Calculated properties

When a sheet of BiSbTe3 (two layers, parallel, Te over Sb) is calculated with PBE+D3(BJ), the unit-cell parameter a is 4.285 Å, the mean NN distance is 3.048 Å, the thickness between the outermost atoms is 17.92 Å and the interlayer separation d (center to center) is 10.44 Å.
When Ti2Zr2SiGe (Amm2) (1 + 1 superlattice) is calculated with PBEsol, the mean nearest-neighbour (NN) distance of silicon for a coordination number of 9 is 2.732 Å.
When CdMnS2 (P3m1) is calculated with AM05 (remark: doubtful: it includes the strain energy of another functional's geometry), the ΔEf is -0.44 eV per atom.
We ran PBE on HgPbMg₂Se₄ (P3m1) (1:1 superlattice) and found that its hole effective mass (harmonic mean over directions) is 0.312 mₑ.
When CoNiSi2Ge2 (R-3m) (2 + 2 superlattice) is calculated with PBE, the N(E) within ~0.4 eV of EF is 0.246 states/eV per atom.
When MoW3 (R-3m) is calculated with revTPSS (remark: doubtful: it includes the strain energy of another functional's geometry), the ΔEf is -0.01 eV per atom.
When HfZnCd (Pma2) (2:2 superlattice) is calculated with PBEsol (remark: doubtful: the average over energy may be far from the value at the Fermi level itself, and can even change the other way), the N(E) within ~0.4 eV of EF is 0.915 states/eV per atom.
We ran PBE on α-tungsten disilicide and found that its mean atomic volume is 13.7 Å³ per atom. Experimentally, WSi2 (I4/mmm) has a volume of 13.48 Å³/atom (diffraction).